{"compound": "rhombohedral Sc4RhAu2Ag", "space_group": "R-3m", "system": "(11-20) surface plane, t_film = 9.4 Å", "method": "HSE03", "calculated band gap [eV]": 0.0}
{"compound": "tetragonal RuAl2", "space_group": "I4/mmm", "system": "(101) surface plane, t_film = 11.7 Å", "method": "rMGGAC", "work function [eV]": 4.4}
{"compound": "rhombohedral In5AlAs6", "space_group": "R3", "system": "V_As× (site 3 of 4), 48-atom cell, chemical potentials of the pure elements", "method": "r2SCAN+SOC", "remark": "doubtful: it includes the strain energy of another functional's geometry", "formation energy [eV]": 2.7}
{"compound": "CdSn2O2Br2", "space_group": "C2/m", "system": "sheet, 1 layer", "method": "LDA", "formation energy [eV/atom]": -1.2}
{"compound": "rhombohedral DyTlSe2", "space_group": "R-3m", "system": "(11-20) surface plane, t_film = 4.1 Å", "method": "PBEsol", "ionization potential [eV]": 5.0}
{"compound": "demicheleite-(Br) (BiSBr)", "system": "Se_Br, sublattice concentration 1/8", "method": "rev-vdW-DF2", "calculated widest gap near the Fermi level [eV]": 1.198, "calculated gap between filled and empty levels [eV]": 0.238, "observed": "undoped BiSBr (Pnma): band gap 1.95 eV (experimental value quoted from Springer Materials)"}
{"compound": "trigonal HfZrBiSb", "space_group": "P-3m1", "method": "r2SCAN", "lattice constant a [Å]": 4.158, "lattice constant c [Å]": 13.59, "density [g/cm³]": 9.804, "mean distance to the nearest neighbour [Å]": 2.895, "shortest distance between two atoms [Å]": 2.852}
{"compound": "SrCaIr2Si2", "space_group": "P4mm", "method": "optB88-vdW", "density of states within about 0.4 eV of the Fermi level [states/eV per atom]": 0.473}
{"compound": "tetragonal LaIr2Ga2", "space_group": "P4/nmm", "system": "(100) surface plane, t_film = 4.3 Å", "method": "MS-PBEl", "remark": "doubtful: it includes the strain energy of another functional's geometry", "surface energy [J/m2]": 1.3}
{"compound": "antiperovskite Sr3SnO", "space_group": "Pm-3m", "method": "HSEsol", "calculated gap between filled and empty levels [eV]": 0.102}
{"compound": "tetragonal HfO2", "system": "(101) surface plane, t_film = 8.8 Å", "method": "HISS+SOC", "calculated smallest direct gap [eV]": 6.927, "observed": "bulk HfO2 (monoclinic, P21/c): smallest direct gap 5.61 eV (powder, 300 K, diffuse reflectance)"}
{"compound": "Ba2SrAl2As4", "space_group": "C2/m", "system": "(010) surface, 4.2 Å film", "method": "HSE06", "electron affinity [eV]": 1.9}
{"compound": "rock-salt KCl", "space_group": "Fm-3m", "method": "r2SCAN", "lattice constant a [Å]": 6.290, "observed": "a = 6.29 Å (face-centered cubic, powder)"}
{"compound": "Ta4V2C3", "space_group": "P3m1", "system": "neutral Ta interstitial, 36-atom cell", "method": "r2SCAN", "largest shift of a host atom [Å]": 0.297}
{"compound": "monoclinic Pt3Ni5GeSi3", "space_group": "Pm", "system": "V_Pt× (14-fold site), simulation box of 24 atoms", "method": "r2SCAN", "density of states within about 0.4 eV of the Fermi level [states/eV per atom]": 0.281}
{"compound": "monoclinic Hf6C5O", "space_group": "C2/m", "system": "V_C× (site 2 of 3), simulation box of 36 atoms", "method": "HSE06", "density of states within about 0.4 eV of the Fermi level [states/eV per atom]": 0.169}